compound & space group & case & theory & remark & result & observed \\
\hline
CoFeNi₅Pt & P4/mmm & - & r2SCAN & without LO-TO splitting & highest phonon wavenumber at q = 0 (without LO–TO splitting) 279 cm⁻¹ & - \\
GaGe₅ & P3̄m1 & - & r2SCAN & - & density of states within about 0.2 eV of the Fermi energy 0.440 states/eV per atom; isotropically averaged Drude plasma energy 11.72 eV; ħω_p,ab 12.02 eV; ħω_p,c 11.09 eV; ρ0λ averaged over transport directions 5.630 10⁻¹⁶ Ω m²; ab-plane ρ × λ 5.267 10⁻¹⁶ Ω m² & - \\
ordered CaGa₀.₅Al₀.₅ & Cmcm & - & HSE06 & - & wavenumber of the lowest-lying optical phonon at the Brillouin zone centre (negative if imaginary) 96.06 cm⁻¹ & - \\
VHg2 & I4/mmm & - & HSE06 & doubtful: the cell isn't fully relaxed & mean atomic volume 20.1 Å3/atom & - \\
Pt₂Se₆Sn & C2/m & - & optB88-vdW & doubtful: the gap is so narrow that the bands may be inverted & conduction-band effective mass 0.38 mₑ & - \\
OSn & Pmn2₁ & sheared by +3.6% between the [100] and [001] axes & r2SCAN+rVV10 & - & wavenumber of the lowest-lying optical phonon at the Brillouin zone centre (negative if imaginary) 102.8 cm⁻¹ & - \\
LaO₆Ra₂Sb & R3̄ & +1.5% axial strain along [112̄0] at fixed cross-section & r2SCAN & doubtful & wavenumber of the lowest-lying optical phonon at the Brillouin zone centre (negative if imaginary) 28.76 cm⁻¹; average electronic part of the relative permittivity 4.062; zero-frequency electronic refractive index (directional average) 2.015 & - \\
Bi₃ScSe₄Te₂ & Cm & - & MACE-MPA-0+D3(BJ) (machine-learned potential) & - & formation enthalpy -0.64 eV/atom & - \\
WC-type MoN & - & - & r2SCAN & - & mean atomic volume 10.1 Å3/atom & MoN (P63mc): volume = 10.01 Å³/atom (diffraction) \\
Co₇RhTa₄ & P1̄ & - & r2SCAN & - & density of states within about 0.4 eV of the Fermi energy 0.765 states/eV per atom; Hill-averaged shear modulus GH 103.3 GPa; Hill Young's modulus EH 273.4 GPa; maximum zone-centre phonon frequency ω_max of the modelled cell 267.2 cm⁻¹; mixing energy relative to TaRh₂ and TaCo₂ in the C2/m structure 63.08 meV/atom; polycrystalline Poisson's ratio ν (Hill average) 0.322 & - \\
ordered Mg₀.₅Zn₀.₅O & I4₁/amd & -0.8% axial strain in the [001] direction & PET-MAD-S 1.6 (machine-learned potential) & - & energy relative to the unstrained structure 0.329 meV/atom; uniaxial tensile stress (negative in compression) -1.436 GPa & - \\
delafossite AgAlO2 & R-3m & +3% shear strain between [0001] and [11-20] & PBEsol & - & energy relative to the unstrained structure 0.629 meV/atom; shearing stress 0.615 GPa & - \\
Al₂In₂PSb₃ & R3m & - & MACE-MPA-0 (machine-learned potential) & - & B0 49 GPa & - \\
KLaIn2Br6 & R3 & - & PBEsol & - & elastic tensor component C33 11.28 GPa; elastic tensor component C44 4.15 GPa; polycrystalline Poisson's ratio ν (Hill average) 0.398; polycrystalline longitudinal elastic wave velocity vl 2.080 km/s; transverse sound velocity vt of the polycrystalline aggregate 0.856 km/s; Debye characteristic temperature from elastic data 85.39 K & - \\
As₄BeHgSn₂ & I4̄2m & - & MACE-MPA-0 (machine-learned potential) & - & wavenumber of the lowest-lying optical phonon at the Brillouin zone centre (negative if imaginary) 33.42 cm⁻¹ & - \\
C₂NbZr & R3̄m & - & r2SCAN & - & calculated density 7.155 g/cm3; mean nearest-neighbour distance 2.277 Å; a 3.240 Å; lattice constant c 15.94 Å; mean Zr-site bond distance (CN = 6) 2.331 Å & - \\
Pd4Ni & C2/m & - & AM05+SOC & - & calculated band gap 0.00 eV & - \\
AgCa₂GaTe₄ & I4̄2m & - & HSE06 & - & calculated lowest direct bandgap 2.201 eV; orientationally averaged effective hole mass (harmonic average) 2.239 mₑ & - \\
Ca₄MgTe₅ & R3̄m & - & rev-vdW-DF2 & doubtful: it includes the strain energy of another functional's geometry & formation enthalpy -1.53 eV/atom & - \\
ordered In₀.₂₅Ga₀.₇₅Sb & R3m & - & PBEsol+D3(BJ) & doubtful: it includes the strain energy of another functional's geometry & formation enthalpy -0.02 eV/atom & - \\
F₅KZr & Immm & - & LDA & doubtful & conduction-band effective mass 2.67 mₑ & - \\
NaLiBe2As2 & P-3m1 & - & PBEsol & - & wavenumber of the lowest-lying optical phonon at the Brillouin zone centre (negative if imaginary) 74.68 cm⁻¹; Tr(κL)/3 at room temperature 5.773 W/mK; κL (⊥ c, 300 K) 8.026 W/mK; Tr(κL)/3 at room temperature with zero isotopic mass variance 5.778 W/mK & - \\
BePb₃S₂Te₂ & R3m & - & AK13 & - & calculated band gap 1.49 eV & - \\
Li₂Sc₃Zn & P4/mmm & - & MACE-MPA-0 (machine-learned potential) & - & mean atomic volume 20.2 Å3/atom & - \\